According to AM05, Al4NP2Sb (P3m1) (in the Ga4NP2Sb lattice) has a DOS within ~0.2 eV of EF of 0.108 states/eV per atom.
According to r2SCAN+D3(BJ), rhombohedral Bi2Te3 (R-3m) (+0.8% uniaxial strain along [0001]) has a volume per atom of 35.1 A^3/atom. When unstrained Bi2Te3 (R-3m) is measured, the volume is 33.87 Å³/atom (diffraction).
At the DFT-PBEsol level, Cs2GeCl3Br (I4mm) shows a volume per atom of 33.9 A^3/atom.
According to DFT-PBEsol, In3RbNa2BiAs (P3m1) has a DOS within ~0.2 eV of EF of 0.191 states/eV per atom.
According to SOGGA, HfSn3S6Se2 (P3m1) (remark: doubtful) has a direction-averaged optical dielectric constant of 7.942 and a direction-averaged n(0) of 2.818.
According to optPBE-vdW, LiNbIrAl (P4/nmm) has a volume per atom of 15.4 A^3/atom.
According to r2SCAN+D3(BJ), Te3As4 (R-3m) (uniaxially strained by +3% along [0001], zero transverse strain) has a strain energy of 2.294 meV atom⁻¹ and a σ_uniaxial (tensile > 0) of 0.929 GPa.
According to DFT-HSE06, HfZrB4 (P6/mmm) (-3% biaxial strain in the (10-10) plane) has a calculated energy gap of 0.00 eV.
At the DFT-PBEsol level, Li2RaPbSe4 (I-42m) shows a bulk modulus of 33 GPa.
At the DFT (LDA) level, SnSe2 (R-3m) shows a formation energy per atom of -0.32 eV per atom. As measured, SnSe2 (P-3m1) has a formation enthalpy of -124.7 kJ/mol (298 K).
According to DFT-PBEsol, rhombohedral perovskite LaNiO3 ([1-100] axis strained uniaxially by -1.2%) (remark: doubtful: the average over energy may be far from the value at the Fermi level itself, and can even change the other way) has a DOS within ~0.2 eV of EF of 0.363 states/eV per atom.
At the MVS level, pyrochlore Ca2Ta2O7 (uniaxially strained by +1% along [110], zero transverse strain) shows a me* of 0.73 m_0.
According to LAK, Cu4P3Se4 (P-1) (remark: doubtful: it includes the strain energy of another functional's geometry) has a formation energy per atom of -0.20 eV per atom.
At the DFT (LDA) level, Cs2InBr5 (P4/mmm) shows a Voigt–Reuss–Hill shear modulus of 7.14 GPa, a modulus of elasticity (Hill average) of 18.62 GPa, a second-order elastic constant C11 of 30.47 GPa, a second-order elastic constant C12 of 3.45 GPa and a second-order elastic constant C13 of 7.33 GPa.
According to LAK, NbMo3S4Se4 (P-6m2) (remark: doubtful: it includes the strain energy of another functional's geometry) has a formation energy per atom of -0.81 eV per atom.
At the OFR2 level, VRe7 (P4/mmm) shows a formation energy per atom of 0.09 eV per atom.